In experiments on NiO (R-3m), the bulk modulus is 173.7 GPa (298 K, Voigt-Reuss-Hill average of measured pseudocubic elastic constants).
Q: What does PBEsol give for NiO (R-3m)?
A: The K0 is 224 GPa.

Q: What does SevenNet-l3i5 (machine-learned potential) give for TiMo3N4 (P2/m)?
A: The K0 is 308 GPa.